compound  symmetry  case  method  calculated electronic band gap [eV]  expt.
CuGaNiPd  I-4m2, No. 119  -  HSE  0.00  -
Cu2GeMgSe3Te  Cm, No. 8  -  HSEsol+SOC  1.06  -
SrRuO3  I4/mcm  -0.5% biaxial strain in the (110) plane  HSE  0.00  unstrained SrRuO3 (Pnma): band gap 0 eV (a metal, no gap)
ilmenite-type MgO3Sn  R-3, No. 148  -  r²SCAN  3.53  MgO3Sn (phase not stated): optical gap 3.38 eV (film, direct allowed, spray-deposited from 1:1 Mg:Sn solution, annealed at 500 C, Tauc plot)
C6MoNb2TaTi2  C2, No. 5  -1% biaxial strain in the (001) plane  MN15-L  0.00  -
Al3Ru  C2/c, No. 15  -  HSE  0.00  -
gamma-N4Si3  -  +5.4% shear strain between [001] and [110]  HSE  4.04  unstrained N4Si3 (cubic spinel, Fd-3m): band gap 4.8 eV (powder, soft X-ray absorption and emission spectroscopy)
SrMg2Ag4  I4/mmm  -  HSE12s  0.00  -
ordered Mg0.25Zn0.25Hg0.5S  Cm, No. 8  -  HISS  2.04  -
Ti2MoAl  P4/mmm  -  r2SCAN+SOC  0.00  -
ordered Mg0.25Hg0.25Zn0.5Te  I-42m, No. 121  -  r²SCAN  1.42  -
powellite (CaMoO4)  -  +3% biaxial strain in the (110) plane, other dimensions held  r²SCAN  3.81  unstrained CaMoO4 (I41/a): band gap 4.76 eV (single crystal, optical absorption edge)
ordered Mo0.75W0.25O3  Cm, No. 8  -1.2% biaxial strain in the (001) plane  HISS  2.67  -
FeTi4  I4/m, No. 87  at 3 GPa  GGA-PBEsol  0.00  -
ordered Cs0.5Rb0.5I  P4/mmm, No. 123  -  HSE  4.59  -
Ba2CdFe  R3m, No. 160  -  r²SCAN  0.00  -
Al3Co2Ir  P4/mmm, No. 123  -  DFT-LDA  0.00  -
SiTa  Immm, No. 71  -  AM05  0.00  -
BrCl3I8  P1, No. 1  -1.5% biaxial strain in the (100) plane  r2SCAN+D4  1.63  -
C2Sn2Ti3V  P3m1, No. 156  -  GGA-PBEsol  0.00  -
Ge3Y4Zn  P4/mmm, No. 123  -  HISS  0.00  -
O4PtSe  I-4, No. 82  -  B1WC  2.64  -
NaBa4CuC2O10  I-42m  at 12 GPa  MGGAC  1.85  -
GaAl6Sb4As3  R3m  -  SCAN+rVV10  0.53  -
PtSe2  R-3m, No. 166  -  rev-vdW-DF2  0.25  PtSe2 (1T, P-3m1): band gap 0.62 eV (film, bilayer, scanning tunneling spectroscopy)
AuCoNa2O4  Cm, No. 8  +1.5% biaxial strain in the (100) plane  HSE  3.71  -
BNbNi  P-62m, No. 189  -  PBEsol+DMFT  0.00  -
Zr3GeO8  I-42m  +2% biaxial strain in the (110) plane  r²SCAN  4.42  -
HgTe  F-43m, No. 216  +3% uniaxial strain along [111]  MN15  0.91  unstrained HgTe (F-43m): band gap 0 eV (a semimetal, at an unstated temperature)
3R-MoSe2  R3m, No. 160  +2.4% biaxial strain in the (0001) plane  r2SCAN+D3(BJ)  0.65  MoSe2 (3-layer polytype, R3m): optical gap 1.4 eV (nanostructure, 2 layers, 4 K, photoluminescence)
CuGaLa  Imm2, No. 44  -  GGA-PBEsol  0.00  -
WC-type AsTa  -  -  HSE  0.00  -